* trigonal Mg4 S5 Se3 Zn4 (P3m1), Cu substitutional on Zn (site 4 of 4), 1 in 12: r2SCAN lattice parameter a 3.964 Å, c-axis lattice parameter 26.12 Å, average distance from the dopant site to its 4 nearest neighbors 2.374 Å, volume change per atom -0.449 %
* tetragonal Mn-Fe-Al compound MnFe$_2$Al$_3$ (P4/mmm): PBEsol lattice parameter a 2.847 Å, c-axis lattice parameter 8.768 Å, mass per unit volume 5.783 g/cm^3, average nearest-neighbor distance 2.463 Å, minimum atomic pair distance r$_{min}$ 2.437 Å
* tetragonal SrPdSi$_3$ (strontium palladium silicide) (I4mm): r2SCAN lattice parameter a 4.312 Å, c-axis lattice parameter 10.00 Å, mass per unit volume 4.969 g/cm^3, average nearest-neighbor distance 2.611 Å, minimum atomic pair distance r$_{min}$ 2.442 Å; vs experimental value: a = 4.296 Å (X-ray powder diffraction)
* hexagonal Ga$_2$S$_3$ (P6$_1$), Sb substitutional on S (site 1 of 3), 1 in 18: r2SCAN lattice parameter a 6.496 Å, c-axis lattice parameter 18.38 Å, average distance from the dopant site to its 3 nearest neighbors 2.600 Å, volume change per atom 1.608 %
* triclinic As3 B1 Ga1 In1 (P1): r2SCAN lattice parameter a 3.871 Å, length of lattice vector b 6.855 Å, c-axis lattice parameter 10.26 Å
* trigonal Pd-In compound Pd$_2$In$_3$ (P$\bar{3}$m1), Mn substitutional on Pd, 1 in 12: r2SCAN lattice parameter a 4.571 Å, c-axis lattice parameter 5.547 Å, average distance from the dopant site to its 11 nearest neighbors 2.891 Å, volume change per atom 0.636 %
* cubic V-Ir-Co-Al compound VIrCoAl (F$\bar{4}$3m): r2SCAN lattice parameter a 5.915 Å
* tetragonal ordered Ba$_{0.25}$Ca$_{0.75}$Se (P4/mmm): HSE06 lattice parameter a 4.371 Å, c-axis lattice parameter 12.23 Å, mass per unit volume 4.076 g/cm^3, average nearest-neighbor distance 2.967 Å, minimum atomic pair distance r$_{min}$ 2.906 Å
* monoclinic Ge1 Si5 (Pm): r2SCAN lattice parameter a 3.858 Å, length of lattice vector b 6.377 Å, c-axis lattice parameter 10.20 Å
* Rh3NiB2 (C2/m): r2SCAN lattice parameter a 11.97 Å, length of lattice vector b 3.262 Å, c-axis lattice parameter 7.525 Å
* B2 FeSi, Co substitutional on Fe, 1 in 16: r2SCAN lattice parameter a 2.729 Å, average distance from the dopant site to its 8 nearest neighbors 2.362 Å, volume change per atom 0.207 %
* CoNiCuAl (F-43m), Sn substituting for Al, 1 in 8: r2SCAN lattice parameter a 5.664 Å, average distance from the dopant site to its 8 nearest neighbors 2.513 Å, volume change per atom 1.944 %
* monoclinic Mn-Fe-Pd-Ni compound MnFe$_3$PdNi (Pm), Au substitutional on Pd, 1 in 6: r2SCAN lattice parameter a 4.627 Å, length of lattice vector b 2.635 Å, c-axis lattice parameter 6.360 Å, average distance from the dopant site to its 12 nearest neighbors 2.672 Å, volume change per atom 0.512 %
* orthorhombic C1 Cl1 La2 N3 (Cmmm), Se substitutional on Cl, 1 in 4: r2SCAN lattice parameter a 9.548 Å, length of lattice vector b 13.51 Å, c-axis lattice parameter 3.970 Å, average distance from the dopant site to its 22 nearest neighbors 3.618 Å, volume change per atom 0.189 %
* wurtzite-derived Zn$_3$MoN$_4$, Si substitutional on N (site 2 of 3), 1 in 16: HSE06 lattice parameter a 6.559 Å, length of lattice vector b 5.697 Å, c-axis lattice parameter 5.418 Å, average distance from the dopant site to its 4 nearest neighbors 2.357 Å, volume change per atom 3.792 %
* Sc2ZrAl6 (P6/mmm): r2SCAN lattice parameter a 7.681 Å, c-axis lattice parameter 3.190 Å
* tetragonal Ta-Mn-Ru compound Ta$_3$MnRu$_2$ (P4/mmm): r2SCAN lattice parameter a 3.058 Å, c-axis lattice parameter 9.755 Å, mass per unit volume 14.56 g/cm^3, average nearest-neighbor distance 2.681 Å, minimum atomic pair distance r$_{min}$ 2.643 Å
* monoclinic ordered Cd$_{0.5}$Zn$_{0.5}$O (Cm): r2SCAN lattice parameter a 22.77 Å, length of lattice vector b 3.381 Å, c-axis lattice parameter 5.974 Å
* trigonal V-W compound V$_2$W$_7$ (P$\bar{3}$m1): r2SCAN lattice parameter a 4.421 Å, c-axis lattice parameter 8.132 Å
* cubic Hf-Cu-Al compound HfCu$_4$Al (F$\bar{4}$3m), Ag substitutional on Cu, 1 in 16: r2SCAN lattice parameter a 6.930 Å, average distance from the dopant site to its 6 nearest neighbors 2.530 Å, volume change per atom 2.136 %
* rhombohedral ordered InP$_{0.875}$Sb$_{0.125}$ (R3m): r2SCAN lattice parameter a 4.231 Å, c-axis lattice parameter 83.14 Å
* tetragonal Po3 Ra1 (P4/mbm), Bi substitutional on Po (6-fold site), 1 in 24: r2SCAN lattice parameter a 8.455 Å, c-axis lattice parameter 4.521 Å, average distance from the dopant site to its 2 nearest neighbors 3.048 Å, volume change per atom 0.098 %
* MnFeSi2 (Fm-3m), Ni substituting for Mn, 1 in 8: r2SCAN lattice parameter a 5.489 Å, average distance from the dopant site to its 8 nearest neighbors 2.435 Å, volume change per atom 0.091 %
* SnSi3CGe3 (Pm), Bi substituting for Ge (site 3 of 6), 1 in 12: r2SCAN lattice parameter a 7.750 Å, length of lattice vector b 3.878 Å, c-axis lattice parameter 11.43 Å, average distance from the dopant site to its 4 nearest neighbors 2.687 Å, volume change per atom 2.450 %
* monoclinic C1 O3 Zr8 (C2/m): r2SCAN lattice parameter a 10.48 Å, length of lattice vector b 6.586 Å, c-axis lattice parameter 7.737 Å
* Pd3Te2 (Cmcm): r2SCAN lattice parameter a 3.902 Å, length of lattice vector b 12.79 Å, c-axis lattice parameter 7.950 Å, mass per unit volume 9.620 g/cm^3, average nearest-neighbor distance 2.714 Å, minimum atomic pair distance r$_{min}$ 2.656 Å; vs experimental value: density = 9.87 g/cm³ (Rh3Te2 type, X-ray density, X-ray diffraction)
* SnMoSe$_4$ (tin molybdenum selenide), Br substitutional on Se (next to 2 Mo and 1 Sn) in a sheet, 1 in 24: r2SCAN lattice parameter a 3.513 Å, length of lattice vector b 6.571 Å, out-of-plane distance between the outermost atoms 4.130 Å, areal strain based on area per atom 1.647 %
* tetragonal Ti$_5$Ta$_3$N$_4$ (titanium tantalum nitride) (P4mm), Cl substitutional on N (site 4 of 4), 1 in 16: r2SCAN lattice parameter a 3.099 Å, c-axis lattice parameter 16.02 Å, average distance from the dopant site to its 6 nearest neighbors 2.423 Å, volume change per atom 1.893 %
* SmBi2O4Cl (P4/mmm), S substituting for Cl, 1 in 4: PBEsol lattice parameter a 3.853 Å, c-axis lattice parameter 8.817 Å, average distance from the dopant site to its 20 nearest neighbors 3.506 Å, volume change per atom -1.999 %
* tetragonal Ti-Pt-Al compound TiPt$_2$Al (P4/mmm): r2SCAN lattice parameter a 2.852 Å, mass per unit volume 13.08 g/cm^3, average nearest-neighbor distance 2.668 Å, minimum atomic pair distance r$_{min}$ 2.622 Å
* 6R-TaS$_2$ (R3m), Cu substitutional on Ta (site 1 of 2), 1 in 8: r2SCAN+rVV10 lattice parameter a 3.374 Å, c-axis lattice parameter 35.68 Å, average distance from the dopant site to its 6 nearest neighbors 2.437 Å, volume change per atom 0.975 %
* tetragonal ScHfTi$_2$Sb$_2$ (scandium hafnium titanium antimonide) (I4mm): r2SCAN lattice parameter a 3.989 Å, c-axis lattice parameter 15.43 Å, mass per unit volume 7.609 g/cm^3, average nearest-neighbor distance 2.860 Å, minimum atomic pair distance r$_{min}$ 2.821 Å